Computed values

Crystal	Space group	System	Method	Remark	Volume per atom [Å³/atom]	experiment
tetragonal Cs<sub>2</sub>MoOBr<sub>5</sub>	I4mm	+1.5% biaxial strain parallel to (001)	CHGNet 0.3.0 (machine-learned potential)	-	37.5	-
rhombohedral Cu<sub>3</sub>TaS<sub>3</sub>Te	R3m	-	PET-OMat-S (machine-learned potential)	-	22.3	-
monoclinic Al<sub>5</sub>N<sub>2</sub>AsSb<sub>2</sub>	Cm	-	GGA-PBEsol	-	18.4	-
cubic aluminum nitride	F-43m	-	LAK	-	10.5	AlN (P63mc): volume 10.43 Å³/atom (diffraction)
tetragonal In<sub>3</sub>Al<sub>2</sub>P<sub>5</sub>	I-4m2	-	GGA-PBEsol	-	23.2	-
hexagonal Nd<sub>2</sub>Ni<sub>2</sub>GeSi	P-6m2	-	r²SCAN	-	19.8	-
Ga8P7As	F-43m	-	r2SCAN+D4	-	20.3	-
orthorhombic AuZn	Pmma	-	HSE12	doubtful	15.8	AuZn (Pm-3m): volume 16.23 Å³/atom (diffraction)
ScAlN2	R-3m	at 4 GPa	r²SCAN	-	9.7	-
orthorhombic LiSb<sub>3</sub>O<sub>4</sub>Cl<sub>2</sub>	Amm2	-	HSE	-	16.5	-
tetragonal HfZrN<sub>2</sub>O	I4mm	under 6 GPa	r²SCAN	-	16.9	-
SiGeS4	I41/a	-	DFT-LDA	-	20.4	-